Simulation summary

Crystal, Space group, System, expt., Functional, Remark, Result
Al3Cu, Pm-3m, -, -, GGA-PBEsol, -, density of states within about 0.2 eV of the Fermi level 0.351 states/eV per atom; shear modulus (Hill average) 46.73 GPa; Young's modulus (Hill average) 123.0 GPa; energy relative to the Cmmm structure 5.27 meV/atom; Poisson's ratio (Hill average) 0.316; longitudinal speed of sound in a polycrystal 6.506 km/s
Ca2ZrRuO6, P4/mmm, -, -, r2SCAN+rVV10, -, density of states within about 0.2 eV of the Fermi level 0.203 states/eV per atom; spin polarisation near the Fermi level -89.73 %; largest spin moment on one atom 1.515 μB
Sn3As2, Pn-3m, -, -, r²SCAN, "doubtful: the k-mesh, or the interpolation on it, may be too coarse", density of states within about 0.2 eV of the Fermi level 0.267 states/eV per atom
fluorite-type CoSi2, Fm-3m, +0.8% biaxial strain in the (001) plane, -, r²SCAN, -, "density of states within about 0.2 eV of the Fermi level 0.324 states/eV per atom; mean Fermi velocity 7.775 10⁵ m/s; energy relative to the unstrained cell 1.082 meV/atom; mean in-plane stress, positive in tension 1.763 GPa"
Ta2NbN3, P-6m2, -, -, DFT-LDA, -, density of states within about 0.2 eV of the Fermi level 0.063 states/eV per atom
Ru2N, R-3m, -, -, GGA-PBE, -, density of states within about 0.2 eV of the Fermi level 1.010 states/eV per atom; mean Fermi velocity 4.575 10⁵ m/s
B20 PtAl, P213, -, -, WC, -, density of states within about 0.2 eV of the Fermi level 0.169 states/eV per atom
PbSn2Si, R3m, -, -, r²SCAN, -, density of states within about 0.2 eV of the Fermi level 0.089 states/eV per atom
In2SbBi, P21/m, +2.4% biaxial strain parallel to (001), -, TPSS, -, density of states within about 0.2 eV of the Fermi level 0.259 states/eV per atom
ReSSe, P63mc, -, -, DFT-LDA, -, density of states within about 0.2 eV of the Fermi level 0.698 states/eV per atom
HgLi4GeO4, C2/m, under 3 GPa pressure, -, GGA-PBEsol, -, density of states within about 0.2 eV of the Fermi level 0.158 states/eV per atom
PbSiSb2, P3m1, on the lattice of PbSiBi2, -, GGA-PBEsol, -, density of states within about 0.2 eV of the Fermi level 0.285 states/eV per atom; mean Fermi velocity 7.138 10⁵ m/s
PbAgAuNi, R-3m, under 5 GPa pressure, -, GGA-PBE, -, density of states within about 0.2 eV of the Fermi level 0.438 states/eV per atom
Sn4InAgAu2, P2/m, -, -, GGA-PBEsol, -, density of states within about 0.2 eV of the Fermi level 0.429 states/eV per atom
SnZrSe4, -, "2D slab, at the lattice parameters of TiSnSe4", -, revPBE, -, density of states within about 0.2 eV of the Fermi level 0.180 states/eV per atom
NiCo2Fe3, P4/mmm, -, -, r²SCAN, -, density of states within about 0.2 eV of the Fermi level 0.824 states/eV per atom; spin polarisation near the Fermi level -66.87 %; largest spin moment on one atom 3.064 μB
Pt4NiCo2Ir, P4/mmm, -, -, r²SCAN, -, density of states within about 0.2 eV of the Fermi level 0.707 states/eV per atom; spin polarisation near the Fermi level -23.76 %; largest spin moment on one atom 2.119 μB
SnCo3Nb3GeSi2, Pm, -, -, GGA-PBEsol, -, density of states within about 0.2 eV of the Fermi level 0.839 states/eV per atom
AlSrP, P4/nmm, at the lattice parameters of SrSnP, -, GGA-PBEsol, -, density of states within about 0.2 eV of the Fermi level 0.208 states/eV per atom
SnTi3, Pm-3m, -, -, GGA-PBE, -, density of states within about 0.2 eV of the Fermi level 1.424 states/eV per atom; mean Fermi velocity 1.841 10⁵ m/s
Zr2HfLi, Pmm2, -, -, GGA-PBE, -, density of states within about 0.2 eV of the Fermi level 1.224 states/eV per atom; mean Fermi velocity 2.442 10⁵ m/s
selenium, Pm-3m, -, -, DFT-LDA, doubtful, density of states within about 0.2 eV of the Fermi level 0.467 states/eV per atom; mean Fermi velocity 16.64 10⁵ m/s
Au3Rh3Mn2, P-4m2, -, -, LDA (VWN), -, density of states within about 0.2 eV of the Fermi level 1.037 states/eV per atom; spin polarisation near the Fermi level 38.61 %; largest spin moment on one atom 3.688 μB
AlNb, P-6m2, -, -, AM05, -, density of states within about 0.2 eV of the Fermi level 0.677 states/eV per atom; mean Fermi velocity 4.855 10⁵ m/s
Mo2W3, C2/m, -, -, GGA-PBE, -, density of states within about 0.2 eV of the Fermi level 0.495 states/eV per atom
L10 FeNi, -, +1% biaxial strain parallel to (001), "unstrained FeNi (alloy, Fm-3m): ordered moment 2.6 μB (for Fe, neutron diffuse scattering)", r²SCAN, -, density of states within about 0.2 eV of the Fermi level 0.596 states/eV per atom; mean Fermi velocity 5.012 10⁵ m/s; spin polarisation near the Fermi level -51.76 %; largest spin moment on one atom 2.874 μB
Mg2Na2CS, Pmm2, -, -, GGA-PBEsol, -, density of states within about 0.2 eV of the Fermi level 0.072 states/eV per atom
Sn2In4Au3, P3m1, -, -, TPSS, -, density of states within about 0.2 eV of the Fermi level 0.356 states/eV per atom
SnPdCuAg, F-43m, -, -, GGA-PBEsol, -, density of states within about 0.2 eV of the Fermi level 0.321 states/eV per atom; mean Fermi velocity 10.37 10⁵ m/s
Sn2Cu3Ni2Co, Pm, -, -, GGA-PBE, -, density of states within about 0.2 eV of the Fermi level 0.598 states/eV per atom
Zr2SiN3, P-3m1, -, -, r²SCAN, "doubtful: the average over energy may be far from the value at the Fermi level itself, and can even change the other way", density of states within about 0.2 eV of the Fermi level 0.357 states/eV per atom
L11 CuNi, R-3m, -, -, WC, doubtful, density of states within about 0.2 eV of the Fermi level 0.833 states/eV per atom; spin polarisation near the Fermi level -28.54 %; largest spin moment on one atom 0.210 μB